Calculated properties

Task: estimate the SevenNet-0 (machine-learned potential) result for PtNa4O4 [I4/m].
Answer: Hill shear modulus 10.47 GPa, E_Hill 27.43 GPa, C11 27.90 GPa, C12 12.02 GPa, C13 32.55 GPa and C33 82.42 GPa

Task: estimate the DFT-PBE result for wurtzite InSb [P6_3mc] (remark: doubtful).
Answer: Hill shear modulus 17.88 GPa, E_Hill 46.23 GPa, C11 62.17 GPa, C12 30.12 GPa, C13 18.40 GPa and C33 76.95 GPa
Measurements on InSb (zincblende, F-43m) find a shear modulus of 24.2 GPa (isotropic polycrystal average) and a Young's modulus of 61.9 GPa (isotropic polycrystal average).

Q: What does DFT-PBE give for CuAu-ordered GaAlN2 [P-4m2]?
A: The Hill shear modulus is 110.8 GPa, the E_Hill is 276.4 GPa, the C11 is 366.7 GPa, the C12 is 43.04 GPa and the C13 is 139.6 GPa.

Task: estimate the MACE-MPA-0 (machine-learned potential) result for ZrSi3C2Ge2 [Cm].
Answer: Hill shear modulus 38.56 GPa, E_Hill 102.4 GPa, Hill-averaged Poisson ratio 0.328, longitudinal wave speed cL in a polycrystal 5.625 km/s, transverse acoustic velocity vT in polycrystalline form 2.845 km/s and Debye temperature from elastic constants 384.9 K

Task: estimate the PET-OMat-S (machine-learned potential) result for ThNi2Si2 [I4/mmm].
Answer: Hill shear modulus 72.61 GPa, E_Hill 187.3 GPa, C11 242.6 GPa, C12 93.63 GPa, C13 109.4 GPa and C33 228.8 GPa

Q: What does PET-OMat-S (machine-learned potential) give for CdMg3Te4 [Cm]?
A: The Hill shear modulus is 12.32 GPa, the E_Hill is 33.04 GPa, the Hill-averaged Poisson ratio is 0.341, the longitudinal wave speed cL in a polycrystal is 3.516 km/s, the transverse acoustic velocity vT in polycrystalline form is 1.728 km/s and the Debye temperature from elastic constants is 176.6 K.

Q: What does MACE-MPA-0 (machine-learned potential) give for Ag2H6SeSO10 [P1]?
A: The Hill shear modulus is 6.02 GPa, the E_Hill is 16.57 GPa, the Hill-averaged Poisson ratio is 0.377, the longitudinal wave speed cL in a polycrystal is 3.069 km/s, the transverse acoustic velocity vT in polycrystalline form is 1.364 km/s and the Debye temperature from elastic constants is 196.7 K.

Q: What does PET-OMat-S+D3(BJ) (machine-learned potential) give for BiSbSe2 [P3m1]?
A: The Hill shear modulus is 18.37 GPa, the E_Hill is 47.24 GPa, the C11 is 70.51 GPa, the C12 is 23.93 GPa, the C13 is 26.75 GPa and the C33 is 43.28 GPa.

Task: estimate the PET-OMat-S (machine-learned potential) result for Rb2PdI6 [Fm-3m].
Answer: Hill shear modulus 4.16 GPa, E_Hill 10.81 GPa, C11 12.78 GPa, C12 7.18 GPa, C44 5.42 GPa and Hill-averaged Poisson ratio 0.301

Q: What does rigid-ion Morse (force field) give for ZnSnO3 [R-3] (on the lattice of ZnGeO3)?
A: The Hill shear modulus is 108.5 GPa, the E_Hill is 292.9 GPa, the C11 is 477.7 GPa, the C12 is 280.8 GPa, the C13 is 244.3 GPa and the C33 is 439.7 GPa.

Task: estimate the SevenNet-0+D3(BJ) (machine-learned potential) result for ZnGeN2 [R3m].
Answer: Hill shear modulus 66.17 GPa, E_Hill 174.8 GPa, C11 265.9 GPa, C12 120.1 GPa, C13 95.17 GPa and C33 310.6 GPa

Q: What does PET-OMat-S (machine-learned potential) give for PtPdTe2Se2 [P2/m]?
A: The Hill shear modulus is 21.60 GPa and the E_Hill is 56.27 GPa.

Task: estimate the PET-MAD-S 1.6 (machine-learned potential) result for GaAlBP3 [P3m1].
Answer: Hill shear modulus 65.46 GPa, E_Hill 160.6 GPa, C11 179.6 GPa, C12 51.80 GPa, C13 45.23 GPa and C33 242.5 GPa

Q: What does AM05 give for B20 OsSi?
A: The Hill shear modulus is 94.55 GPa, the E_Hill is 251.0 GPa, the C11 is 300.1 GPa, the C12 is 212.9 GPa and the C44 is 157.8 GPa.

Task: estimate the PET-OMat-S (machine-learned potential) result for NiPtMn6N2 [P4/mmm].
Answer: Hill shear modulus 55.76 GPa, E_Hill 135.9 GPa, C11 169.3 GPa, C12 71.73 GPa, C13 29.64 GPa and C33 136.7 GPa

Q: What does MACE-MPA-0 (machine-learned potential) give for GaCa6N5 [P6_3/mcm]?
A: The Hill shear modulus is 29.23 GPa, the E_Hill is 77.66 GPa, the C11 is 144.0 GPa, the C12 is 59.14 GPa, the C13 is 29.26 GPa and the C33 is 157.1 GPa.

Task: estimate the MACE-MPA-0 (machine-learned potential) result for Mg4As2Te [P4/mmm].
Answer: Hill shear modulus 18.86 GPa, E_Hill 49.79 GPa, C11 86.00 GPa, C12 22.45 GPa, C13 22.59 GPa and C33 109.7 GPa

Q: What does DFT-PBEsol give for parascandolaite (MgKF3)?
A: The Hill shear modulus is 47.00 GPa, the E_Hill is 116.1 GPa, the C11 is 140.4 GPa, the C12 is 39.58 GPa and the C44 is 44.86 GPa.
Measurements on MgKF3 (Pm-3m) find a shear modulus of 48.86 GPa (cubic perovskite, 298 K, Hill average of single-crystal elastic constants, ultrasonic pulse), a C11 of 138 GPa, a C12 of 44.1 GPa (298 K, ultrasonic pulse superposition) and a C44 of 50 GPa (298 K, ultrasonic pulse superposition).

Task: estimate the PET-OMat-S (machine-learned potential) result for TaP [I4_1md].
Answer: Hill shear modulus 116.5 GPa, E_Hill 294.4 GPa, ΔE relative to the WC-type structure -3.73 meV atom⁻¹, Hill-averaged Poisson ratio 0.263, longitudinal wave speed cL in a polycrystal 5.732 km/s and transverse acoustic velocity vT in polycrystalline form 3.249 km/s

Task: estimate the DFT-PBE result for HfSiC2 [P-4m2].
Answer: Hill shear modulus 43.49 GPa, E_Hill 120.0 GPa, C11 310.4 GPa, C12 58.85 GPa, C13 122.8 GPa and C33 274.4 GPa

Task: estimate the PET-OMAD-S (machine-learned potential) result for AlIr [Pm-3m] (on the lattice of NiAl).
Answer: Hill shear modulus 190.9 GPa, E_Hill 498.2 GPa, C11 631.8 GPa, C12 323.2 GPa, C44 220.1 GPa and Hill-averaged Poisson ratio 0.305

Task: estimate the PET-MAD-S 1.6 (machine-learned potential) result for TiRb2F6 [P-3m1].
Answer: Hill shear modulus 17.30 GPa, E_Hill 43.82 GPa, C11 62.22 GPa, C12 22.23 GPa, C13 15.81 GPa and C33 51.66 GPa

Q: What does SevenNet-0 (machine-learned potential) give for ScNbO4 [Cmmm]?
A: The Hill shear modulus is 75.75 GPa, the E_Hill is 198.9 GPa, the Hill-averaged Poisson ratio is 0.313, the longitudinal wave speed cL in a polycrystal is 7.845 km/s, the transverse acoustic velocity vT in polycrystalline form is 4.090 km/s and the Debye temperature from elastic constants is 589.6 K.

Task: estimate the PET-MAD-S 1.6 (machine-learned potential) result for V7Ta3C6 [P-62m].
Answer: Hill shear modulus 125.7 GPa, E_Hill 321.4 GPa, C11 463.1 GPa, C12 170.0 GPa, C13 121.6 GPa and C33 434.4 GPa

Task: estimate the PET-OMat-S (machine-learned potential) result for NaLaAg10 [P6/mmm].
Answer: Hill shear modulus 22.66 GPa, E_Hill 60.79 GPa, C11 91.48 GPa, C12 46.05 GPa, C13 47.40 GPa and C33 113.6 GPa

Q: What does PET-OMat-S (machine-learned potential) give for In2Cu2CoNi [P-6m2]?
A: The Hill shear modulus is 14.34 GPa, the E_Hill is 41.35 GPa, the C11 is 155.4 GPa, the C12 is 152.2 GPa, the C13 is 47.82 GPa and the C33 is 251.3 GPa.

Task: estimate the MEAM (force field) result for MgAl [R-3m].
Answer: Hill shear modulus 23.63 GPa, E_Hill 61.24 GPa, C11 76.92 GPa, C12 32.32 GPa, C13 35.97 GPa and C33 89.40 GPa

Task: estimate the DFT-r2SCAN result for half-Heusler BiPdY.
Answer: Hill shear modulus 42.13 GPa, E_Hill 108.8 GPa, C11 139.5 GPa, C12 60.91 GPa and C44 44.12 GPa

Q: What does MACE-MPA-0 (machine-learned potential) give for Nb3CO2 [P-3m1]?
A: The Hill shear modulus is 58.08 GPa, the E_Hill is 161.2 GPa, the C11 is 352.8 GPa, the C12 is 194.8 GPa, the C13 is 192.0 GPa and the C33 is 295.6 GPa.

Task: estimate the DFT-PBE result for HfMgAs2 [I-42d].
Answer: Hill shear modulus 12.38 GPa, E_Hill 34.46 GPa, C11 66.96 GPa, C12 45.56 GPa and C13 47.74 GPa

Q: What does DFT (LDA) give for zinc-blende ZnS?
A: The Hill shear modulus is 37.83 GPa, the E_Hill is 99.12 GPa, the C11 is 117.7 GPa, the C12 is 71.77 GPa and the C44 is 52.84 GPa.
As measured, it has a shear modulus of 31.2 GPa (β), a Young's modulus of 75 GPa (zincblende), a C11 of 107.9 GPa (cubic, single crystal, 298 K), a C12 of 65.34 GPa (cubic, single crystal, 298 K) and a C44 of 44.6 GPa (sphalerite, single crystal, 298 K).

Task: estimate the PET-OMAD-S (machine-learned potential) result for V4HfSi3 [I4/mcm].
Answer: Hill shear modulus 97.40 GPa, E_Hill 245.6 GPa, C11 370.5 GPa, C12 94.12 GPa, C13 86.18 GPa and C33 279.9 GPa